First-principles data

Within revTPSS, InSb2S4Cl (space group C2/m) is found to have a formation energy of -0.51 eV/atom.
Within r2SCAN+rVV10, MgBaSb2 (space group P4/nmm) is found to have a formation energy of -0.93 eV/atom.
Within r2SCAN+rVV10, Bi2SnPo4 (space group R-3m) is found to have a formation energy of -0.16 eV/atom.
U2N2Te (space group I4/mmm) was studied in r2SCAN meta-GGA, where its formation energy equals -1.69 eV/atom.
Within PBE0, A15 V3Ir (space group Pm-3n) is found to have a formation energy of -0.64 eV/atom.
AgSbO3 (space group Fd-3m) was studied in revTPSS, where its formation energy equals -0.98 eV/atom.
Within r2SCAN+U+rVV10, MnOF2 (space group P-1) is found to have a formation energy of -2.14 eV/atom.
V2NaO4 (space group C2/c) was studied in r2SCAN0, where its formation energy equals -2.72 eV/atom.
Within MS2, marcasite-type OsSb2 is found to have a formation energy of -0.05 eV/atom. In experiments on it, the formation enthalpy is -22.2 kJ/mol (powder, high-temperature direct synthesis calorimetry).
Ca2La3N4 (space group C2/m) was studied in r2SCAN meta-GGA, where its formation energy equals -1.30 eV/atom.
Within LAK, AgTlSe2 (space group P-31m) is found to have a formation energy of -0.14 eV/atom.